Calculated properties

Bi₂Sb₂SeSTe₄ [Cm] by GLLB-SC -> hole mass (harmonic mean over directions) 0.110 m_e
Li16Nb2N8O [R-3], C substituting for N (site 1 of 2), 1 in 8 by MACE-MPA-0 (machine-learned potential) -> substitution energy 3.31 eV
Sn₄Se₃S₅ [Cm] by PBE+D3(BJ) (remark: doubtful) -> hole mass (harmonic mean over directions) 0.888 m_e
Ba₂Sb(100) [I4/mmm], thickness t = 7.9 Å by DFT (PBE) -> work function 2.59 eV
Y2TaNbO8 [C2] by r2SCAN0 -> calculated widest gap near the Fermi level 6.306 eV, calculated gap between filled and empty levels 6.306 eV
MoSi₂, (001) film, about 8 Å thick, with arsenic in place of the outermost silicon by DFT-LDA -> work function 4.92 eV
Nb [Im-3m], (110) surface, 11.7 Å film by DFT-LDA -> work function 4.76 eV; vs observed: work function 4.63 eV ((110) face)
ZrHf₃O₈ [Pmmm], V_O[0] (site 1 of 4), 24 atoms per supercell, pure elements as reference by SevenNet-l3i5+D3(BJ) (machine-learned potential) -> formation energy 7.01 eV
GeSb₂Te₄ [R3m], Sn_Sb (site 2 of 2), 1 in every 8 substituted by DFT-LDA -> calculated widest gap near the Fermi level 0.253 eV, calculated gap between filled and empty levels 0.000 eV
InGa₃Te₂Se₂ [P3m1] by PBE+D3(BJ) -> elastic constant C13 12.23 GPa, elastic constant C33 34.44 GPa, elastic constant C44 11.20 GPa, Poisson's ratio (Hill average) 0.244
Li2Au3Sn [C2/m] by SevenNet-0 (machine-learned potential) (remark: without LO-TO splitting) -> highest zone-center phonon frequency 296 cm-1
BiSbSe₂Te, Bi_Sb[0] in a sheet, periodic cell with 20 atoms by DFT-LDA -> ionization energy 5.81 eV
HgZnSeTe [P3m1], Br substituting for Te, 1 in 9 by DFT (PBEsol) -> calculated gap between filled and empty levels 0.000 eV
LiAsSe₂ [Cc] by DFT (PBE) -> formation energy -0.56 eV/atom
AlGa₅Se₃S₃, Se_Ga[0] (next to 1 Al, 2 S and 1 Se) in a sheet, periodic cell with 36 atoms by DFT (PBEsol) -> calculated widest gap near the Fermi level 1.482 eV, calculated gap between filled and empty levels 0.072 eV
NbMoS₄ [Cm] by rVV10 -> volume 19.1 Å³/atom
ScSbSe2Te [R3m] by r2SCAN+D3(BJ) -> mean electron effective mass 0.66 m_e
BaTiO₃ [P4mm], F_O (5-fold site), biaxial ε_∥ = -2.4% on (001), doping level 1/18 by DFT (PBE) -> substitution energy -0.16 eV
Li2CdGeSe4 [I-42m] by r2SCAN meta-GGA -> lattice constant a 5.810 Å, lattice constant c 11.63 Å
RhNiAs(100) [P4/nmm], thickness t = 5.3 Å by r2SCAN meta-GGA (remark: doubtful: it includes the strain energy of another functional's geometry) -> surface energy 1.64 J/m2
CoCuSi₂(010) [Pmc2₁], thickness t = 11.3 Å by AM05 -> work function 3.88 eV
MnB₂ [P6/mmm], Hᵢ[0], periodic cell with 24 atoms by DFT (PBEsol) -> density of states within about 0.4 eV of the Fermi level 0.314 states/eV per atom, spin polarisation near the Fermi level 5.51 %, net spin moment of the cell 0.157 μB, largest spin moment on one atom 2.117 μB
HfWN2 [P-6m2], (11-20) surface, 8.7 Å film by DFT (PBEsol) -> work function 3.90 eV
corundum-type In2O3 [R-3c], (0001) surface, 12.1 Å film by DFT (PBEsol) -> ionization energy 6.39 eV; vs observed: In2O3 (Ia-3): ionisation energy 8.15 eV
Cd₂SeTe(11-20) [P3m1], thickness t = 9.1 Å by PBE+D3 (remark: doubtful: it includes the strain energy of another functional's geometry) -> surface energy 0.31 J/m2
Ti₂CoAl₃ [Pmm2], V_Al[0] (site 2 of 6), periodic cell with 48 atoms by DFT (PBEsol) -> mean outward shift of the defect site's first shell of neighbours -0.068 Å, largest shift of a host atom 0.466 Å
rutile GeO₂, Hᵢ[0], Ge-rich limit, 24-atom supercell by PET-OMat-S (machine-learned potential) -> formation energy 0.90 eV
LiCuCl2 [P3m1] by PET-OMat-S+D3(BJ) (machine-learned potential) -> elastic constant C44 5.91 GPa
FePt2Ni [P4/mmm], Al substituting for Ni, 12.5% Al by DFT (PBE) -> density of states within about 0.4 eV of the Fermi level 1.070 states/eV per atom, spin polarisation near the Fermi level -36.51 %, net spin moment of the cell 32.81 μB, largest spin moment on one atom 2.995 μB
Ga₂TeSe [R3m], sheet, 2-layer-thick film by rVV10 -> cleavage energy 0.35 J/m2
Sr₄Se₃S [Pm-3m], V_S[0], periodic cell with 32 atoms by r2SCAN+rVV10 -> calculated widest gap near the Fermi level 2.300 eV, calculated gap between filled and empty levels 0.227 eV
Cs₂PO₃F [Pnma] by r2SCAN meta-GGA (remark: doubtful) -> hole mass (harmonic mean over directions) 6.779 m_e